Simulation summary

1. ZrTiGe2Se8 [Immm]: SCAN electronic density of states near the Fermi level (within about 0.4 eV) 0.377 states/eV per atom
2. Nb2MoN3 [P4/mmm, No. 123]: revPBE electronic density of states near the Fermi level (within about 0.4 eV) 0.540 states/eV per atom
3. ZnMgO2 [P-4m2, No. 115], +4.5% shear strain between [100] and [001]: GGA-PBE calculated electronic band gap 1.8 eV [expt.: Mg0.5Zn0.5O (alloy): band gap 4.5 eV (film, metastable solid solution)]
4. cubic double perovskite TaYBa2O6, +2% uniaxial strain along [110], other dimensions held: PET-OMat-S (machine-learned potential) strain energy 4.443 meV/atom, uniaxial stress (tension positive) 4.503 GPa
5. rock-salt ScS [Fm-3m], +0.75% biaxial strain in the (110) plane: BLYP V/N 19 A^3/atom [expt.: unstrained ScS (Fm-3m): volume 17.23 Å³/atom (diffraction)]
6. TiN [P63/mmc]: PET-OMat-S (machine-learned potential) V/N 10 A^3/atom [expt.: TiN (Fm-3m): volume 9.51 Å³/atom (diffraction)]
7. CsRbIn2Cl6 [F-43m]: PET-OMat-S (machine-learned potential) lowest optical phonon frequency at Γ (imaginary shown as negative) -41.03 cm^-1
8. Ni2Hf [Fd-3m, No. 227], on the lattice of HfZn2: DFT-LDA electronic density of states near the Fermi level (within about 0.2 eV) 0.680 states/eV per atom, maximum site-projected spin moment 0.000 μB
9. Pd3Li [Pm-3m, No. 221], on the lattice of LiAu3: GGA-PBEsol electronic density of states near the Fermi level (within about 0.2 eV) 1.095 states/eV per atom, mean carrier speed at the Fermi energy 2.828 10⁵ m/s, directionally averaged bare plasma frequency 4.990 eV, orientationally averaged ρλ figure of merit 8.124 10⁻¹⁶ Ω m²
10. AlBa2SbO6 [P4/mmm, No. 123]: GGA-PBEsol lowest optical phonon frequency at Γ (imaginary shown as negative) 109.7 cm^-1
11. Rb2NaV3F12 [R-3m]: PBE+U magnetic moment 0.3 Bohr magnetons per atom
12. full-Heusler AlFe2V: revPBE calculated electronic band gap 0.0 eV
13. orthorhombic tridymite (SiO2) [C2221, No. 20]: GGA-PBE unit-cell edge length a 5.045 angstrom, cell length b 8.924 angstrom, c-axis length 8.379 angstrom, crystallographic density Dx 2.116 g/cm³, mean NN distance 1.620 angstrom, smallest first-neighbour distance of silicon 1.616 angstrom [expt.: a = 5.034, b = 8.755, c = 8.212 Å (diffraction, on the paper's own axes), density 2.26 g/cm³ (α-tridymite)]
14. NiAs-type ScTe, +1% biaxial strain in the (0001) plane: PET-OMat-S (machine-learned potential) lowest optical phonon frequency at Γ (imaginary shown as negative) 113.8 cm^-1
15. Sn3SeTe2 [P-3m1, No. 164], at 1 GPa: DFT-LDA calculated electronic band gap 0.0 eV
16. TaScLa2O7 [Cmmm, No. 65]: SevenNet-0+D3(BJ) (machine-learned potential) (remark: without LO-TO splitting) maximum zone-center phonon frequency (no LO-TO splitting) 735 cm^-1